MgAl2O4 spinel by revPBE => optical dielectric constant 3.09; vs lab value: electronic permittivity 2.96 (square of refractive index)
olivine LiMgPO4 by r²SCAN+D3 => optical dielectric constant 2.59
B2 CsI by HSE06+D3 => optical dielectric constant 3.27; vs lab value: electronic permittivity 3.02 (290 K)
InI (space group Cmcm, #63), r2SCAN+rVV10 optimized structure by r²SCAN with spin-orbit coupling (remark: by independent particles and with the shift to HSE06's gap) => optical dielectric constant 9.08; vs lab value: electronic permittivity 7.7
barite-type PbSO4 by r2SCAN => optical dielectric constant 3.52
tremolite (Ca2Mg5Si8O22(OH)2) by PBE0 => optical dielectric constant 2.56
KTP-type RbTiO(AsO4) by r²SCAN0 => optical dielectric constant 3.17
cristobalite-type BPO4 (space group I-4), on the r2SCAN structure by r²SCAN with independent particles and HSE06's gap => optical dielectric constant 2.48; vs lab value: electronic permittivity 2.7 (tetragonal I-4, single crystal, in the basal plane, 300 K, FTIR reflectivity)
KClO4 (space group Pnma) by r2SCAN => optical dielectric constant 2.19
CuSO4 (space group Pnma, #62), geometry from r2SCAN with Grimme's D3 correction by HSE06 (remark: on the structure from r²SCAN+D3) => optical dielectric constant 3.02
ordered scheelite-type Bi3FeMo2O12, r2SCAN-D4 optimized structure by HSE06 (remark: on the structure from r²SCAN+D4) => optical dielectric constant 5.15
tetragonal KN3 (space group I4/mcm, #140), r2SCAN-D4 optimized structure by r2SCAN => optical dielectric constant 2.50; vs lab value: electronic permittivity 2.3
rutile ZnF2 (space group P42/mnm) by HSE06 => optical dielectric constant 2.30
YVO4 (space group I41/amd) by PBEsol => optical dielectric constant 4.30
Mn4Nb2O9 (space group P-3c1) by revPBE+D3 (remark: D3 may have made this false) => optical dielectric constant 7.35
Ruddlesden-Popper Sr2TiO4 by PBE => optical dielectric constant 4.97; vs lab value: electronic permittivity 4.5 (powder, infrared reflectivity fit)
scheelite SrWO4 (space group I41/a, #88) by B3LYP => optical dielectric constant 3.15
spinel MnFe2O4 by PBE+U => optical dielectric constant 6.40
m-GaTe by RPBE (remark: it relaxed far from the starting structure) => optical dielectric constant 6.20; vs lab value: electronic permittivity 6.2
PbHfO3 (space group Pbam) by B3LYP => optical dielectric constant 5.09
TbMnO3 (space group Pnma) by revPBE+D3 => optical dielectric constant 8.44; vs lab value: electronic permittivity 5.73 (orthorhombic distorted perovskite, single crystal, along c, infrared reflectivity)
fluorite-type SrCl2, r2SCAN+rVV10 optimized structure by r²SCAN+rVV10 with independent particles and HSE06's gap => optical dielectric constant 2.87; vs lab value: electronic permittivity 2.72 (fluorite, low temperature)
lithiophilite (LiMnPO4) by RPBE => optical dielectric constant 3.16
BaZnF4 (space group Cmc21, #36) by RPBE => optical dielectric constant 2.41